| Compound | Space group | Case | Theory | Remark | Result | expt. |
|---|---|---|---|---|---|---|
| Sn2Ge5Si | I-42m | +1% isotropic strain within the (001) plane | GGA-PBEsol | - | mean atomic volume 25 Å³/atom | - |
| K3Au3Sb2 | R-3m | - | GGA-PBE | - | a 6.380 Å; unit cell dimension c 21.73 Å; density 6.187 g/cc; mean nearest-neighbor separation 3.069 Å; shortest center-to-vertex distance in the Au coordination polyhedron 2.696 Å; largest Au–ligand distance in the first coordination shell 2.696 Å | a = 6.198, c = 21.52 Å (diffraction) |
| VTi3C4 | Pm-3m | - | SevenNet-0 (machine-learned potential) | - | longitudinal wave speed cL in a polycrystal 10.06 km s⁻¹; isotropic aggregate VS 5.430 km s⁻¹; elastic-constant Debye temperature TD 840.7 K | - |
| SiO2 | Cc | uniaxially strained by -3.6% along [010] | GGA-PBEsol | - | effective mass of electrons 0.54 mₑ | SiO2 (amorphous): electron mass = 0.5 m_e (film, tunnelling effective mass, thermally grown thin oxide, Fowler-Nordheim tunnelling) |
| Ga4AlP2As3 | R3m | -1.5% biaxial strain in the (0001) plane | rSCAN | - | theoretical energy gap 1.4 eV | - |
| half-Heusler SnPdTi | - | - | PET-MAD-S 1.6 (machine-learned potential) | - | compression modulus 119 GPa | - |
| Sn2CaPbO6 | P4/mmm | - | SevenNet-0 (machine-learned potential) | - | heat of formation -1.8 eV atom⁻¹ | - |
| SnPtS2Se2 | - | sheet | HSEsol | - | theoretical minimum vertical band gap 2.080 eV | - |
| Ta3C2Si | P6_3/mmc | - | PET-OMAD-S (machine-learned potential) | - | compression modulus 237 GPa | - |
| ZnCdMgO3 | Cm | -3% isotropic strain within the (001) plane | GGA-PBE | - | elastic strain energy 11.30 meV atom⁻¹; ⟨σ∥⟩ (tension positive) -4.397 GPa | - |
| WSeTe | - | sheet, +1% in-plane biaxial strain | HSE06@PBE | doubtful | CBM depth below vacuum 3.1 eV | - |
| luzonite Ga3AlAs4 | P-43m | - | GGA-PBEsol | - | theoretical minimum vertical band gap 0.411 eV | Ga0.75Al0.25As (alloy, F-43m): band gap = 1.81 eV (film, 300 K, direct, reflectivity) |
| Ni4Lu3YSb4 | P-43m | external pressure of 6 GPa | GGA-PBEsol | without LO-TO splitting | top zone-centre optical mode 241 cm-1 | - |
| Al8C3Si3 | Cm | +2% isotropic strain within the (001) plane | PET-OMat-S (machine-learned potential) | - | elastic strain energy 7.138 meV atom⁻¹; ⟨σ∥⟩ (tension positive) 3.488 GPa | - |
| Sc2YLaO6 | P-6m2 | uniaxial [1-100] strain of +3%, laterally clamped | GGA-PBE | - | mean nearest-neighbor separation 2.142 Å; shortest center-to-vertex distance in the Y coordination polyhedron 2.344 Å; largest Y–ligand distance in the first coordination shell 2.388 Å | - |
| HfSiO4 | P6_3mc | - | LDA | doubtful: it includes the strain energy of another functional's geometry | heat of formation -3.3 eV atom⁻¹ | HfSiO4 (I41/amd): formation enthalpy = -2050 kJ/mol (powder, 298 K, drop solution calorimetry) |
| InNiBaF7 | C2/c | - | PBE+U | - | heat of formation -3.1 eV atom⁻¹ | - |
| AlZr3N | Cmcm | - | GGA-PBE | - | mean atomic volume 18 Å³/atom | - |
| PbSi6C7 | R3m | - | GGA-PBE | - | theoretical energy gap 0.2 eV | - |
| LiAgO | P6_3/mmc | - | GGA-PBE | - | lowest optical phonon frequency at Γ (imaginary shown as negative) -60.83 cm-1 | - |
| WSTe | P-6m2 | - | GGA-PBE | doubtful: the gap is so narrow that the bands may be crossed or inverted | theoretical minimum vertical band gap 0.174 eV | - |
| W | - | - | CHGNet 0.3.0 (machine-learned potential) | - | modulus of rigidity (Hill average) 53.58 GPa; isotropic Young's modulus in the Voigt–Reuss–Hill (VRH) scheme 150.6 GPa; elastic modulus C11 321.2 GPa; elastic modulus C12 235.7 GPa; elastic modulus C44 62.29 GPa; νH 0.405 | shear modulus = 150 GPa, Young's modulus = 400 GPa (bulk), C11 = 501 GPa (cubic, single crystal, 293 K), C12 = 199 GPa (single crystal, 298 K), C44 = 160.6 GPa (single crystal), Poisson's ratio = 0.28 (polycrystal, 295 K) |
| MoWC2 | Pmm2 | uniaxially strained by -1.6% along [010] | r²SCAN | - | mean atomic volume 10 Å³/atom | - |
| Ti2CN | R-3m | uniaxially strained by +1.2% along [1-100] | PET-OMat-S (machine-learned potential) | - | mean atomic volume 10 Å³/atom | - |
| rocksalt ZnO | Fm-3m | -1% isotropic strain within the (110) plane | rigid-ion Morse (force field) | - | elastic strain energy 2.247 meV atom⁻¹; ⟨σ∥⟩ (tension positive) -4.036 GPa | - |
| Al2V | I4/mmm | - | GGA-PBEsol | not the ground state | density of states within about 0.2 eV of the Fermi energy 0.960 states/eV per atom; average electron speed at the Fermi level 2.719 10⁵ m/s; spin polarisation in the vicinity of the Fermi level 24.05 %; maximum spin magnetic moment on a single atom 0.483 μB | - |
| orthorhombic SnSrO3 | Pnma | uniaxially strained by -1% along [010] | revPBE+D3(BJ) | - | hole eff. mass (directional harmonic avg.) 2.150 mₑ | - |
| Nb3CN2 | C2/m | under biaxial strain of -2.25% in the (001) plane, other dimensions fixed | PET-OMAD-S (machine-learned potential) | - | elastic strain energy 24.94 meV atom⁻¹; ⟨σ∥⟩ (tension positive) -17.58 GPa | - |
| Zn2Pb2SSe3 | Pm | - | SevenNet-l3i5 (machine-learned potential) | - | heat of formation -0.6 eV atom⁻¹ | - |
| Cd5ZnO6 | P-3m1 | +4.5% biaxial strain in the (0001) plane | GGA-PBEsol | - | elastic strain energy 29.51 meV atom⁻¹; ⟨σ∥⟩ (tension positive) 8.258 GPa | - |
| Al2O3 | R-3 | -1.5% biaxial strain in the (0001) plane | GGA-PBE | - | effective mass of electrons 0.39 mₑ | - |
| PbSi5C3Ge3 | P3m1 | uniaxial [1-100] strain of +2.25%, laterally clamped | GGA-PBEsol | - | theoretical energy gap 0.0 eV | - |